Computed values

## Hg3AsSe3SI [P6_3mc, No. 186], two-dimensional structure, 2 layers
PBEsol+D3(BJ) results
remark: doubtful
conduction band minimum below the vacuum level: 3.83 eV

## NbTiSiGe [Pmmm, No. 47]
PBE results
DOS within ~0.4 eV of EF: 0.524 states/eV per atom

## ThGeTe [I4/mmm, No. 139]
PET-MAD-S 1.6 (machine-learned potential) results
formation enthalpy: -1.19 eV per atom

## Si7Ge [Cm, No. 8], neutral germanium vacancy, 32-atom cell
vdW-DF-C09 results
remark: doubtful: the cell, or its vacuum, may be too small for this result
theoretical widest gap in the density of states around EF: 0.276 eV
theoretical HOMO-LUMO gap: 0.276 eV

## YSc2AlN4 [P2/m, No. 10]
vdW-DF-cx results
formation enthalpy: -1.97 eV per atom

## wurtzite zinc(II) selenide [P6_3mc, No. 186]
PBE0@PBE results
theoretical minimum direct energy gap: 3.131 eV
experiment: band gap 2.8 eV (wurtzite, 0 K, direct)

## Zr2TaNbN4 [Pmm2, No. 25], scandium atom occupying a zirconium lattice site (site 1 of 2), 25% Sc
r2SCAN results
length of lattice vector a: 3.057 Å
unit cell dimension b: 5.491 Å
lattice constant c: 5.343 Å
⟨d⟩ from the doped site to its 6 NNs: 2.272 Å
ΔV/V (per-atom volumes): -0.775 %

## SrZrTe6 [Amm2, No. 38]
LDA results
remark: doubtful: it includes the strain energy of another functional's geometry
formation enthalpy: -0.72 eV per atom

## ZrRe2 [P63/mmc]
PET-MAD-S 1.6 (machine-learned potential) results
formation enthalpy: -0.41 eV per atom

## MgZnSe2(11-20) slab [P3m1, No. 156], 10.4 Å film
PBE+D3(BJ) results
theoretical minimum direct energy gap: 2.304 eV

## Sn4S7Se [Cm, No. 8]
r2SCAN+D3(BJ) results
length of lattice vector a: 24.82 Å
unit cell dimension b: 3.682 Å
lattice constant c: 6.369 Å
conventional-cell β: 104.9 degrees

## Sc2InN3 [P-3m1, No. 164], zinc atom occupying an indium lattice site, under +3% of biaxial strain in the (0001) plane ({111} on the underlying cubic axes), 1 in 4
r2SCAN results
remark: doubtful: it includes the strain energy of another functional's geometry
substitutional energy: 1.33 eV

## LaLuO3 (lanthanum lutetium oxide) [P3m1, No. 156]
PBE+D3(BJ) results
remark: doubtful: it includes the strain energy of another functional's geometry
formation enthalpy: -3.53 eV per atom

## SrLaCuO4 [I4mm, No. 107]
vdW-DF-cx results
DOS within ~0.2 eV of EF: 0.240 states/eV per atom

## rocksalt niobium monocarbide(001) slab [Fm-3m, No. 225], 4.4 Å film
LDA results
work function φ: 3.73 eV
experiment: NbC (Fm-3m): work function 3.8 eV

## SnSiGe2(11-20) slab [R3m, No. 160], 6.2 Å film, hydrogen-capped
PBEsol results
conduction band minimum below the vacuum level: 3.42 eV

## YSc4N5 [Immm, No. 71], neutral nitrogen vacancy (site 2 of 3), 30-atom cell, from the pure elements
PBE results
defect formation energy: 3.24 eV

## HfZrN2Cl2, two-dimensional structure
HSEsol results
remark: doubtful
conduction band minimum below the vacuum level: 4.26 eV

## ThCr2Si2-type BaNi2As2
PW91 results
DOS within ~0.4 eV of EF: 0.742 states/eV per atom

## monteponite (cadmium(II) oxide), (110) surface, 9.9 Å film
r2SCAN results
mean NN distance: 2.292 Å
geometric slab thickness excluding atomic radii: 8.193 Å
minimum interatomic distance: 2.264 Å

## AuAg3, (0001) thin film, about 10 Å thick, with Cu for the outermost Ag
PBE results
work function φ: 4.70 eV

## Ga3AlAs4 [P3m1], (11-20) surface, 8.1 Å film
PBE0@PBE results
IP: 5.98 eV

## GeO2 (germania) [I4_1/amd, No. 141], (001) surface, 9.1 Å film
PBE+D3(BJ) results
work function φ: 6.61 eV
experiment: GeO2 (rutile, P42/mnm): work function 5.5 eV

## LiBO2 (lithium metaborate) [I-42d, No. 122], zinc atom occupying a boron lattice site, 12.5% Zn
HSE06@PBE results
theoretical widest gap in the density of states around EF: 7.351 eV
theoretical HOMO-LUMO gap: 0.762 eV
total spin moment ms of the cell: 1 Bohr magnetons
maximum atom-resolved spin moment: 0.120 Bohr magnetons
experiment: undoped LiBO2 (P21/c): optical gap 7.56 eV (vacuum-UV transmission cutoff)